Simulation summary

Calculations on the platinum silver boride Pt$_2$AgB (P$\bar{3}$m1) with r2SCAN meta-GGA yield an E$_{form}$ of -0.13 eV/atom.

Calculations on the yttrium sulfide Y$_2$S (P6$_3$mc) (same cell size and shape as Sc$_2$S) with rMS-RPBEl yield a D(E) averaged from about 0.2 eV below to about 0.2 eV above E$_F$ of 0.572 states/eV per atom.

Calculations on rock-salt yttrium nitride (+1.5% equibiaxial strain in (001)) with r2SCAN meta-GGA yield a theoretical energy band gap of 0.51 eV. When unstrained YN (Fm-3m) is measured, the band gap is 1.5 eV.

Calculations on the yttrium zirconium nitride YZr$_2$N$_3$ (I4/mmm) (-0.5% equibiaxial strain in (001)) with AM05 yield an atomic volume of 12.4 Å^3/atom.

Calculations on the Y-Cu-Al-In compound Y$_6$Cu$_2$AlIn$_3$ (I4mm) with r2SCAN-L (remark: doubtful: it includes the strain energy of another functional's geometry) yield an E$_{form}$ of -0.42 eV/atom.

Calculations on the silver iron antimonide AgFeSb (P4/nmm) with r2SCAN meta-GGA yield a lowest zone-centre optic mode frequency (negative when imaginary) of 50.86 cm⁻¹.

With r2SCAN+D3(BJ), we obtain for 1T-TiTe2 (P-3m1) a length of lattice vector a of 3.781 Å, a c of 6.538 Å, a ρ$_{calc}$ of 6.218 g/cm³, an average distance from each atom to its closest neighbor of 2.760 Å, a shortest center-to-vertex distance in the Te coordination polyhedron of 2.760 Å and a longest Te–X distance (X = first-shell neighbor) of 2.760 Å. Experimentally, TiTe2 (P-3m1) has a = 3.777, c = 6.498 Å (diffraction structure refinement) and a density of 6.26 g/cm³ (CdI2 type, X-ray diffraction).

With PET-OMAD-S (machine-learned potential), we obtain for Y3IrAg2 (P-3m1) a lowest zone-centre optic mode frequency (negative when imaginary) of 68.31 cm⁻¹.

With PET-MAD-S 1.6 (machine-learned potential), we obtain for Ca$_2$PF (Pmmn) an atomic volume of 21.4 Å^3/atom.

With r2SCAN meta-GGA, we obtain for the Au-Pd-In compound AuPd$_3$In$_2$ (Amm2) an E$_{form}$ of -0.48 eV/atom.

With GGA-PBEsol, we obtain for Cu$_2$LuLaO$_2$S$_2$ (P4mm) a lowest zone-centre optic mode frequency (negative when imaginary) of 52.53 cm⁻¹, an average ε$_∞$ of 7.804 and a directionally averaged long-wavelength refractive index of 2.794.

Calculations on the tungsten aluminum oxide WAlO$_4$ (C2/m) (under biaxial strain of +1% in the (010) plane, other dimensions fixed) with PET-OMat-S+D3(BJ) (machine-learned potential) (remark: doubtful) yield a lowest zone-centre optic mode frequency (negative when imaginary) of 129.0 cm⁻¹.

With WC, we obtain for the potassium lithium selenide KLiSe (Pnma) a theoretical energy band gap of 2.55 eV.

Calculations on CdZn2HgSeTe3 (Cm) (+2% biaxial strain in the (001) plane) with DFT-LDA yield an atomic volume of 29.3 Å^3/atom.

With BEEF-vdW, we obtain for KRhTe2 (R-3m) an atomic volume of 29.4 Å^3/atom.

Calculations on wurtzite boron arsenide (ε_[0001] = -4.5%, uniaxial) with PBEsol on HSE06 bands with spin–orbit coupling yield a direction-averaged μ$_e$ at 300 K of 645.7 cm²/(V s), an electron mobility parallel to the applied stress at 300 K of 218.9 cm²/(V s) and a μ$_n$ (⊥ stress, avg., 300 K) of 859.1 cm²/(V s).

With HISS, we obtain for the Hf-Ti-Al compound Hf$_2$TiAl (P4/mmm) a theoretical energy band gap of 0.00 eV.

With r2SCAN meta-GGA, we obtain for the Pd-Cu-Au-Zn compound Pd$_6$Cu$_2$AuZn$_3$ (Cmmm) a theoretical energy band gap of 0.00 eV.

Calculations on Ba2CaS3 (Immm) with GGA-PBEsol yield a polycrystalline transverse sound velocity of 2.676 km/s and a Θ$_D$ (elastic) of 289.4 K.

With GGA-PBEsol, we obtain for the scandium titanium telluride Sc$_2$TiTe$_4$ (Cmmm) (remark: without LO-TO splitting) a top zone-centre optical mode of 246 cm⁻¹.

With PET-MAD-S 1.6 (machine-learned potential), we obtain for Cu3PS4 (P-43m) an atomic volume of 17.2 Å^3/atom. In the lab, Cu3PS4 (Pmn21) shows a volume of 17.52 Å³/atom (diffraction).

With HSE06 hybrid DFT, we obtain for the W-Pd compound WPd$_4$ (I4/m) a lowest zone-centre optic mode frequency (negative when imaginary) of 113.4 cm⁻¹.

Calculations on the iron indium silicide FeIn$_2$Si (P6$_3$/mmc) with r2SCAN meta-GGA (remark: doubtful: it relaxed to a cell whose proportions differ from the given one's by over 8%) yield an atomic volume of 19.7 Å^3/atom.

With PBE0, we obtain for Mg2Zn2Se3Te (C2) an atomic volume of 26.2 Å^3/atom.

Calculations on the Zr-Cr-Ir-Pt compound Zr$_6$Cr$_3$IrPt$_2$ (Cmmm) with r2SCAN meta-GGA yield a theoretical energy band gap of 0.00 eV.

Calculations on Ni2CuSn (I4/mmm) (-1% biaxial strain in the (001) plane) with GGA-PBEsol yield a D(E) averaged from about 0.2 eV below to about 0.2 eV above E$_F$ of 0.520 states/eV per atom, an average v$_F$ of 5.395 10⁵ m/s, a strain energy of 0.690 meV atom⁻¹ and a ⟨σ$_∥$⟩ (tension positive) of -1.446 GPa.

With GGA-PBEsol, we obtain for the scandium indium aluminum nitride ScInAl$_2$N$_4$ (R$\bar{3}$m) a hole conductivity effective mass (directional harmonic mean) of 0.689 m₀, a shear modulus (VRH average) of 147.9 GPa, an E$_{Hill}$ of 363.6 GPa, an elastic modulus C$_{11}$ of 442.5 GPa and an elastic modulus C$_{12}$ of 130.2 GPa.

With GGA-PBEsol, we obtain for the Ag-In compound Ag$_5$In (P$\bar{6}$2m) an elastic modulus C$_{33}$ of 179.1 GPa, an elastic modulus C$_{44}$ of 24.60 GPa, a polarization-averaged intraband plasma energy of 7.615 eV, an intraband plasma frequency ω$_p$ (E ∥ ab) of 7.070 eV, an intraband plasma frequency ω$_p$ (E ∥ c) of 8.600 eV and a direction-averaged ρλ of 10.69 10⁻¹⁶ Ω m².

With GGA-PBEsol, we obtain for MnPd5P (P4/mmm) a ρ$_{calc}$ of 10.12 g/cm³, an average distance from each atom to its closest neighbor of 2.493 Å, a length of lattice vector a of 3.877 Å, a c of 6.746 Å and an average Pd-site bond length (first coordination sphere) of 2.611 Å. Experiment gives it a = 3.899, c = 6.867 Å (tetragonal anti-CeCoIn5 type, 300 K, single-crystal XRD).

Calculations on Pb3Ge5 (Pmm2) with HSE06 hybrid DFT yield an atomic volume of 29.4 Å^3/atom.

With HSE06 hybrid DFT, we obtain for the yttrium scandium gallium nitride YSc$_2$GaN (P4/mmm) (remark: doubtful: it includes the strain energy of another functional's geometry) an E$_{form}$ of -1.18 eV/atom.

Calculations on PbAg$_2$SiTe$_4$ (I$\bar{4}$2m) (same cell size and shape as Ag$_2$CdSiTe$_4$) with TM yield a theoretical energy band gap of 0.26 eV.